First-principles data

* Ge3Hf3N8 (P-6), Al substitutional on Ge, 1 in every 6 substituted: DFT (PBE) calculated widest DOS gap near the Fermi level EF 1.528 eV, calculated HOMO-LUMO gap 0.000 eV
* MgSnO2 (Pm): hybrid DFT (HSE06) calculated widest DOS gap near the Fermi level EF 2.156 eV, calculated HOMO-LUMO gap 2.156 eV
* GaAlO3 (R3c), Si substitutional on Al, 1 in every 8 substituted: DFT-LDA calculated widest DOS gap near the Fermi level EF 3.580 eV, calculated HOMO-LUMO gap 0.000 eV; vs measured: GaAlO3 (alloy, R-3c): band gap = 6.45 eV (film, XPS energy-loss onset)
* Ga2Al3NP4 (Cm): DFT-LDA calculated widest DOS gap near the Fermi level EF 1.053 eV, calculated HOMO-LUMO gap 1.053 eV
* Cd3SSeTe (P3m1), Cl substitutional on S (site 2 of 2), 1 in every 6 substituted: DFT (r2SCAN) calculated widest DOS gap near the Fermi level EF 0.302 eV, calculated HOMO-LUMO gap 0.000 eV
* zinc-blende MgSe (F-43m): DFT (r2SCAN) calculated widest DOS gap near the Fermi level EF 3.343 eV, calculated HOMO-LUMO gap 3.343 eV; vs measured: band gap = 4.05 eV (zinc blende, 300 K)
* WMo3Te8 (P-6m2), neutral Te vacancy (site 2 of 4), 36-atom cell: HSE06@PBE calculated widest DOS gap near the Fermi level EF 0.946 eV, calculated HOMO-LUMO gap 0.946 eV, net spin magnetization integrated over the cell 2 μ_B, maximum site-projected spin moment 0.507 μ_B
* luzonite-type In3GaAs4 (P-43m), neutral As vacancy, 32-atom cell: DFT-LDA calculated widest DOS gap near the Fermi level EF 0.428 eV, calculated HOMO-LUMO gap 0.000 eV; vs measured: undoped In0.75Ga0.25As (alloy, F-43m): band gap = 0.57 eV (12 K, band-to-band photoluminescence peak)
* corundum-type In2O3 (R-3c): DFT (PBEsol) calculated widest DOS gap near the Fermi level EF 1.112 eV, calculated HOMO-LUMO gap 1.112 eV; vs measured: optical gap = 3.7 eV (corundum (α))
* MgO: RPBE+D3 calculated widest DOS gap near the Fermi level EF 5.241 eV, calculated HOMO-LUMO gap 5.241 eV; vs measured: band gap = 7.8 eV
* ordered In0.5Al0.5P (P-4m2), Ge substitutional on Al, 1 in every 8 substituted: DFT (PBEsol) calculated widest DOS gap near the Fermi level EF 0.687 eV, calculated HOMO-LUMO gap 0.000 eV; vs measured: In0.5Al0.5P (alloy, F-43m): smallest direct gap = 2.69 eV (film, 5 K)
* AlB5N6 (Cm), neutral missing N atom (site 6 of 6), calculated in a cell of 36 atoms: rVV10 calculated widest DOS gap near the Fermi level EF 2.066 eV, calculated HOMO-LUMO gap 0.171 eV
* beta-InCl: r2SCAN+rVV10 calculated widest DOS gap near the Fermi level EF 1.336 eV, calculated HOMO-LUMO gap 1.336 eV
* HfZrO4 (P-4m2), neutral Zr vacancy, 24-atom cell: B3LYP calculated widest DOS gap near the Fermi level EF 3.137 eV, calculated HOMO-LUMO gap 2.169 eV, net spin magnetization integrated over the cell 4 μ_B, maximum site-projected spin moment 0.680 μ_B
* TiSnS4 (P-3m1), neutral missing S atom (next to 3 Ti), calculated in a cell of 24 atoms: r2SCANh calculated widest DOS gap near the Fermi level EF 0.468 eV, calculated HOMO-LUMO gap 0.000 eV, net spin magnetization integrated over the cell 2 μ_B, maximum site-projected spin moment 0.589 μ_B
* vacancy-ordered double perovskite Cs2PtI6: hybrid DFT (HSE06) calculated widest DOS gap near the Fermi level EF 1.354 eV, calculated HOMO-LUMO gap 1.354 eV; vs measured: optical gap = 1.3 eV (powder, UV-vis-NIR with integrating sphere)
* CsMgCl3 (P6_3/mmc), S substitutional on Cl, 1 in every 18 substituted: HSE06@PBE calculated widest DOS gap near the Fermi level EF 3.748 eV, calculated HOMO-LUMO gap 2.147 eV, net spin magnetization integrated over the cell 1 μ_B, maximum site-projected spin moment 0.434 μ_B; vs measured: undoped CsMgCl3 (P63/mmc): band gap = 8.5 eV
* ordered W0.75Mo0.25Se2 (Pmm2): r2SCANh calculated widest DOS gap near the Fermi level EF 1.411 eV, calculated HOMO-LUMO gap 1.411 eV
* Cd2SeTe (P-4m2), neutral Se interstitial, under +2% of biaxial strain in the (001) plane, 32-atom cell: DFT-LDA calculated widest DOS gap near the Fermi level EF 0.517 eV, calculated HOMO-LUMO gap 0.517 eV
* ZnS (Cm): DFT (PBEsol) calculated widest DOS gap near the Fermi level EF 2.127 eV, calculated HOMO-LUMO gap 2.127 eV; vs measured: ZnS (β, F-43m): band gap = 3.6 eV (0 K)
* Mg2GaAl3O8 (Cm): hybrid DFT (HSE06) calculated widest DOS gap near the Fermi level EF 5.182 eV, calculated HOMO-LUMO gap 5.182 eV
* ordered Mg0.5Hg0.5Se (P3m1), Sb substitutional on Se (next to 1 Hg and 3 Mg), Sb doping level: 5.56%: PBE0 (remark: doubtful) calculated widest DOS gap near the Fermi level EF 1.239 eV
* rutile (TiO2), -1.2% biaxial strain in the (001) plane: hybrid DFT (HSE06) calculated widest DOS gap near the Fermi level EF 3.333 eV, calculated HOMO-LUMO gap 3.333 eV; vs measured: unstrained TiO2 (rutile, P42/mnm): band gap = 3.05 eV (crystalline)
* MgTe (Fm-3m): hybrid DFT (HSE06) calculated widest DOS gap near the Fermi level EF 1.034 eV, calculated HOMO-LUMO gap 1.034 eV; vs measured: MgTe (phase not stated): band gap = 3.6 eV
* ordered W0.5Mo0.5S2 (P-6m2), Nb substitutional on Mo, 1-in-4 doping, with +2% equibiaxial strain parallel to (0001): DFT (PBEsol) calculated widest DOS gap near the Fermi level EF 0.573 eV, calculated HOMO-LUMO gap 0.000 eV; vs measured: undoped W0.5Mo0.5S2 (alloy, P63/mmc): band gap = 1.4 eV (photoluminescence at ambient conditions)
* double perovskite Cs2AgInBr6 (Fm-3m), neutral missing In atom, calculated in a cell of 40 atoms: HSEsol (remark: doubtful) calculated widest DOS gap near the Fermi level EF 1.223 eV; vs measured: undoped Cs2AgInBr6 (Fm-3m): optical gap = 2.36 eV (powder, diffuse reflectance)
* CsSbP2O8 (P-3), neutral missing P atom, calculated in a cell of 36 atoms: PBEsol+D3 (remark: doubtful) calculated widest DOS gap near the Fermi level EF 1.298 eV
* InAl5PAs5 (Cm): HSE06@PBE calculated widest DOS gap near the Fermi level EF 1.853 eV, calculated HOMO-LUMO gap 1.853 eV
* GeSi7 (P-43m): HSE06@PBE calculated widest DOS gap near the Fermi level EF 0.960 eV, calculated HOMO-LUMO gap 0.960 eV
* ordered Zr0.5Ti0.5O2 (I-4m2): DFT (PBE) calculated widest DOS gap near the Fermi level EF 2.216 eV, calculated HOMO-LUMO gap 2.216 eV; vs measured: Zr0.5Ti0.5O2 (alloy, Pbcn): band gap = 3.65 eV (diffuse reflectance at room temperature)
* Y2TaNbO8 (C2): DFT (PBE) calculated widest DOS gap near the Fermi level EF 3.662 eV, calculated HOMO-LUMO gap 3.662 eV
* GeSi2O6 (C2), N substituting for O (site 3 of 3), 16.7% N: AM05 calculated widest DOS gap near the Fermi level EF 3.180 eV, calculated HOMO-LUMO gap 0.411 eV